MACE-MPA-0 (machine-learned potential) predicts that PbSnSSe in P4/mmm has a volume of 27.7 Å³ per atom. PBE gives TiCrC₂ in R3̄m (remark: doubtful) a volume of 9.2 Å³ per atom. PET-OMat-S (machine-learned potential) gives Sc₂InAl₂N₅ in Immm (-1.5% axial strain in the [100] direction) a volume of 10.7 Å³ per atom. PBEsol predicts that WFe₂ Laves phase (remark: doubtful) has a volume of 11.8 Å³ per atom. BKS (force field) gives SiO₂ in P6₂22 (-1.5% isotropic strain within the (0001) plane) a volume of 13.7 Å³ per atom. Experiment gives unstrained SiO2 (P6222) a volume of 13.23 Å³/atom (diffraction). PET-OMat-S (machine-learned potential) gives CaCrO4 in I41/amd (-0.75% biaxial strain in the (001) plane) a volume of 14.0 Å³ per atom. As measured, unstrained CaCrO4 (I41/amd) has a volume of 13.89 Å³/atom (diffraction). PET-OMat-S (machine-learned potential) gives FeGa₃ in P4₂/mnm (+2.4% isotropic strain within the (001) plane) a volume of 16.4 Å³ per atom. When unstrained FeGa3 (P42/mnm) is measured, the volume is 16.07 Å³/atom (diffraction). PBEsol predicts that Cd4S2SeTe in R3m has a volume of 28.0 Å³ per atom. MACE-MPA-0 (machine-learned potential) predicts that NaAg₄Br₅ in C2/m (+2.4% isotropic strain within the (001) plane) has a volume of 26.1 Å³ per atom. PBEsol predicts that CuPt₇ in Fm3̄m has a volume of 14.6 Å³ per atom. Measurements on it find a volume of 14.77 Å³/atom (diffraction). PBE+D3(BJ) gives NbMoSe₄ in P6̄m2 a volume of 20.4 Å³ per atom. PBEsol predicts that Al₂NP in R3m (-0.5% axial strain in the [11̄00] direction) has a volume of 14.9 Å³ per atom. MACE-MPA-0 (machine-learned potential) gives SrSnSe₃ in P6₃mc a volume of 29.7 Å³ per atom. PET-OMat-S (machine-learned potential) predicts that Si2CGe in R3m has a volume of 16.1 Å³ per atom. revPBE predicts that Hg4SSeTe2 in P3m1 has a volume of 34.0 Å³ per atom. LDA predicts that AlSc₂N₃ in C2/m (ordered C2/m structure with 50% unlike-atom pairs) has a volume of 10.1 Å³ per atom. PBE+D3(BJ) predicts that 1T-HfS2 in P-3m1 (-1% biaxial strain in the (0001) plane) has a volume of 21.2 Å³ per atom. SevenNet-l3i5 (machine-learned potential) predicts that Ge₂SeTe in R3̄m has a volume of 25.0 Å³ per atom. PBEsol predicts that Cd₄SeTe₃ in Cm has a volume of 32.8 Å³ per atom. PBEsol predicts that C54 TiSi2 in Fddd (at 8 GPa) has a volume of 13.1 Å³ per atom. Experiment gives TiSi2 (Fddd) at ambient pressure a volume of 14.14 Å³/atom (diffraction). RPBE predicts that SnSi₅C₆ in P31m has a volume of 11.6 Å³ per atom. CHGNet 0.3.0 (machine-learned potential) predicts that Hg2STe in P4/mmm (at 3 GPa) has a volume of 25.0 Å³ per atom. PBE+D3(BJ) gives TaAs₂ in I4/mmm a volume of 16.3 Å³ per atom. PBEsol predicts that Ag₂NiSn in Pmm2 has a volume of 16.2 Å³ per atom. BLYP gives Li4Na2HgPb in P4/mmm (-0.8% biaxial strain in the (001) plane) a volume of 21.2 Å³ per atom. r²SCAN gives Sn3Ge2Si in Cm (-2.4% uniaxial strain along [100]) a volume of 27.7 Å³ per atom. PBE predicts that spinel FeCr₂S₄ in Fd3̄m (at p = 2 GPa) has a volume of 16.9 Å³ per atom. Experimentally, FeCr2S4 (Fd-3m) at ambient pressure has a volume of 17.85 Å³/atom (diffraction). vdW-DF-C09 predicts that CdSb in Pbca has a volume of 28.8 Å³ per atom. When it is measured, the volume is 28.46 Å³/atom (diffraction). rev-vdW-DF2 predicts that α-GeSe in Pnma has a volume of 23.6 Å³ per atom. When GeSe (Pnma) is measured, the volume is 22.91 Å³/atom (diffraction). r²SCAN gives Pb2GeSi5 in Cm a volume of 24.7 Å³ per atom. PBE predicts that ScSnSe₂I in I4̄m2 (+3% axial strain in the [001] direction) has a volume of 34.6 Å³ per atom. SevenNet-l3i5 (machine-learned potential) predicts that TiMo₃N₄ in P2/m (+0.8% isotropic strain within the (001) plane) has a volume of 10.2 Å³ per atom.